DFT results

HSE06+D3 predicts that C16H11BrO (P21/c) has a calculated band gap of 2.70 eV.

r2SCAN meta-GGA gives Be1 P1 Rb1 (P63/mmc) a calculated band gap of 1.12 eV.

LAK predicts that MgMnFe2N (P4/mmm) (remark: doubtful: it relaxed to a cell whose proportions differ from the given one's by over 8%) has a calculated band gap of 0.00 eV.

HSE06 hybrid DFT predicts that Pt2NiCu9 (Cmmm) (+1.5% biaxial strain in the (001) plane) has a calculated band gap of 0.00 eV.

optB86b-vdW predicts that Cr1 Mg1 Ru2 Zn1 (Pmmn) has a calculated band gap of 0.00 eV.

TASK predicts that Sr3TiFe2O9 (P4/mmm) (-1.6% uniaxial strain along [110]) has a calculated band gap of 0.00 eV.

mBEEF predicts that Co3 Ir1 Nb1 Ta1 (R3m) has a calculated band gap of 0.00 eV.

r2SCANh predicts that Sr2AlNbO6 (strontium aluminum niobate) (Fm-3m) has a calculated band gap of 4.34 eV.

HSE06 hybrid DFT predicts that Bi2 Ge2 O7 (Fd-3m) (-1.2% uniaxial strain along [001]) has a calculated band gap of 3.84 eV.

HSEsol predicts that Heusler Co2FeGa has a calculated band gap of 0.00 eV. In experiments on it, the band gap is 0 eV (metallic, no gap).

PBEsol+DMFT predicts that Mo1 S6 Sn1 V1 (P3m1) (at 4 GPa) has a calculated band gap of 0.00 eV.

LDA+U predicts that Bi2 Co1 Fe1 O8 (Cmmm) has a calculated band gap of 0.00 eV.

r2SCAN meta-GGA predicts that Au2 Ba1 Si1 (P63/mmc) (on the lattice of BaNi2Si) has a calculated band gap of 0.00 eV.

BEEF-vdW gives HfPd9Ga2 (P4/mmm) (on the lattice of HfPd9Sn2) a calculated band gap of 0.00 eV.

GW (G₀W₀@r2SCAN) gives Al1 As1 Ga1 P1 (Pmm2) (-1% biaxial strain in the (001) plane) a calculated band gap of 1.88 eV.

WC gives Nb1 Sb1 V2 (Ama2) a calculated band gap of 0.00 eV.

DD-r2SCANH predicts that Cs2 I6 Li1 Lu1 (P4/mmm) (P4/mmm order with 33% unlike pairs) has a calculated band gap of 3.49 eV.

HISS predicts that Al10 Nb1 Ru2 Ta1 Ti2 (I4/mmm) has a calculated band gap of 0.00 eV.

evGW0@r2SCAN gives Ag1 Al1 In1 Li1 S4 (I-4) a calculated band gap of 3.43 eV.

HSEsol+SOC gives Na1 Rh1 S2 (R3m) a calculated band gap of 1.95 eV.

HSE06 hybrid DFT predicts that Bi3 La1 Mo4 N12 (C2) has a calculated band gap of 1.86 eV.

GW (G₀W₀@r2SCAN) predicts that Ba1 Bi1 Hg1 Na1 (F-43m) (+0.5% biaxial strain in the (111) plane) has a calculated band gap of 1.22 eV.

HSE06 hybrid DFT gives ordered Cd0.5Hg0.5Se (P4/mmm) (at 1 GPa) a calculated band gap of 0.00 eV.

DFT-LDA gives ZrPdAuTl (F-43m) a calculated band gap of 0.00 eV.

SG4 predicts that O9 Pb1 Ti4 (C2) has a calculated band gap of 2.73 eV.

HSE06 hybrid DFT gives CuSbS2 (copper antimony disulfide) (Pnma) (at 3 GPa) a calculated band gap of 1.73 eV. When CuSbS2 (Pnma) at ambient pressure is measured, the band gap is 1.4 eV (powder, diffuse reflectance).

MS-PBEl gives MgHgPb2P4 (I-4) a calculated band gap of 0.00 eV.

GW (G₀W₀@HSE06) gives Al2 N4 Sn1 Zn1 (P1) a calculated band gap of 2.40 eV.

PBEsol+D3(BJ) predicts that As1 Cl2 F1 (Cm) (at 2 GPa) has a calculated band gap of 2.98 eV.

HSE06 hybrid DFT predicts that Bi1 Hf1 Mg1 (P4/nmm) has a calculated band gap of 0.00 eV.

DFT-LDA gives Be1 Ge1 Na2 O4 (I-4) (on the lattice of BeAg2GeO4) a calculated band gap of 3.64 eV.

PBEsol+DMFT predicts that Ni1 P1 W1 (P-62m) (-3.6% uniaxial strain along [0001], other dimensions held) has a calculated band gap of 0.00 eV.